First-principles data

C14 LaOs2; BEEF-vdW; volume 19.6 Å³ per atom [observed: LaOs2 (Fd-3m): volume 19.29 Å³/atom (diffraction)]
monoclinic MoOCl2 (C2/m); r²SCAN; volume 20.1 Å³ per atom
L12 LuPt3 (Pm-3m); HSEsol; volume 16.1 Å³ per atom [observed: volume 16.33 Å³/atom (diffraction)]
sulvanite Cu3NbS4 (P-43m); rVV10; volume 21.0 Å³ per atom [observed: volume 20.80 Å³/atom (294 K, diffraction)]
CsCl-type TlI (Pm-3m); LAK; volume 41.5 Å³ per atom [observed: volume 36.99 Å³/atom (diffraction)]
tetragonal Ba2Cu3O4Cl2 (I4/mmm); revPBE+D3; volume 19.1 Å³ per atom [observed: volume 19.10 Å³/atom (diffraction)]
filled skutterudite LaFe4Sb12; B3LYP; volume 24.7 Å³ per atom
cubic Laves phase ScCo2; MACE-MPA-0 (a learned potential that was trained on PBE), at its own relaxed structure and not DFT's; volume 13.7 Å³ per atom [observed: volume 13.63 Å³/atom (diffraction)]
rock-salt BaSe (Fm-3m); RPBE; volume 38.4 Å³ per atom [observed: volume 35.94 Å³/atom (diffraction)]
La2S3 (Pnma); LAK; volume 26.2 Å³ per atom [observed: volume 25.78 Å³/atom (diffraction)]
monoclinic Na2Ti3O7 (P21/m); HSEsol; volume 11.8 Å³ per atom [observed: volume 12.16 Å³/atom (diffraction)]
monoclinic CaTe2O5 (P21/c); HSE; volume 17.5 Å³ per atom [observed: volume 16.87 Å³/atom (293 K, diffraction)]